Calculated properties

We ran r2SCAN+U on MoScF6 (No. 225) and found that its net magnetization is 0.00 μ_B/atom.
When CuAlSeS (Cc) is calculated with DFT-r2SCAN, the electronic dielectric constant is 6.47, the ε_0 − ε_∞ is 1.96, the refractive index (RI) is 2.54, the birefringence Δn is 0.042, the reflectivity below the band gap is 0.190 and the electronic contribution to the polarizability is 12.3 Å³ per formula unit.
We ran HSE06 + SOC on Mo2Se3S (No. 156) and found that its undoped conductivity σ divided by scattering time τ at 600 K is 6.1e-05 ×10¹⁸ per Ω m s and its undoped conductivity σ divided by scattering time τ at 900 K is 0.0053 ×10¹⁸ per Ω m s.
When La2NSeF (No. 12) (for T = 300 K) is calculated with DFT-r2SCAN, the frequency ω at which the normalized cumulative κ_L of 100 nm grains reaches 50% is 62 1/cm and the frequency ω at which the normalized cumulative κ_L of 100 nm grains reaches 90% is 189 1/cm.
When GaAlSe3 (Cc) is calculated with r2SCAN+rVV10 and r2SCAN, the effective e_33 along the optimum direction is 0.16 C/m2, the maximum d_33 over all directions is 2.6 pC/N, the largest shear piezoelectric strain coefficient is 5.1 pC/N, the absolute value of the hydrostatic piezoelectric charge coefficient is 0.4 pC/N, the maximum longitudinal g coefficient is 32.7 mV m/N and the square of the maximum thickness-mode electromechanical coupling factor is 0.4 %.
When LaRbS2 (No. 166) (for T = 300 K) is calculated with r2SCAN+rVV10, the κ_L is 3.5 W/m·K, the isotopically pure κ_ph is 3.5 W/m·K, the phonon thermal conductivity for a grain size of 100 nm is 2.6 W/m·K, the phononic thermal diffusivity is 2.7 mm²/s, the constant-volume volumetric heat capacity ρc_v is 1.30 MJ/(m³ K) and the heat-capacity-weighted anharmonic linewidth (% of frequency) is 2.1.
When YC2 (yttrium dicarbide) (No. 12) is calculated with DFT-r2SCAN, the maximum phonon frequency is 1774 1/cm, the average phonon frequency is 468 1/cm, the Debye temperature θ_D from the average phonon frequency is 898 K, the maximum phonon gap width Δω_max is 446 1/cm, the vibrational zero-point energy is 87.0 meV per atom and the specific heat at constant volume at 298 K is 0.468 J/(g K).
We ran r2SCAN+rVV10 on BiSe2 (bismuth diselenide) (No. 12) and found that its r.m.s. amplitude of vibration of bismuth parallel to the a axis at 298 K is 0.116 Å, its square root of the b-axis mean-square displacement of Bi at 298 K is 0.128 Å, its rms displacement of Bi along c at 298 K is 0.129 Å, its r.m.s. amplitude of vibration of selenium parallel to the a axis at 298 K is 0.125 Å, its square root of the b-axis mean-square displacement of Se at 298 K is 0.111 Å and its rms displacement of Se along c at 298 K is 0.117 Å.
When TlPdLa (No. 189) is calculated with DFT-r2SCAN, the a-axis resistivity at 300 K is 91 micro-ohm cm and the ρ (I ∥ c) at 300 K is 50 micro-ohm cm.
We ran r2SCAN+rVV10 on SnCdTl2Te4 (No. 121) and found that its Sn–Te nearest-neighbor distance is 2.78 Å, its Cd–Te nearest-neighbor distance is 2.87 Å and its Tl–Te nearest-neighbor distance is 3.57 Å.
We ran r2SCAN+rVV10 and r2SCAN on As2O3 (arsenic trioxide) (No. 4) and found that its effective e_33 along the optimum direction is 0.43 C/m2, its maximum d_33 over all directions is 9.2 pC/N, its largest shear piezoelectric strain coefficient is 11.5 pC/N, its absolute value of the hydrostatic piezoelectric charge coefficient is 4.6 pC/N, its maximum longitudinal g coefficient is 125 mV m/N and its square of the maximum thickness-mode electromechanical coupling factor is 4.7 %.
Experimentally, HfO2 (P21/c) has a highest zone-centre phonon of 773 cm⁻¹ (Raman scattering). When orthorhombic-I HfO2 (Pbca) is calculated with DFT-r2SCAN (remark: without LO-TO splitting), the highest Γ-point phonon frequency is 784 1/cm.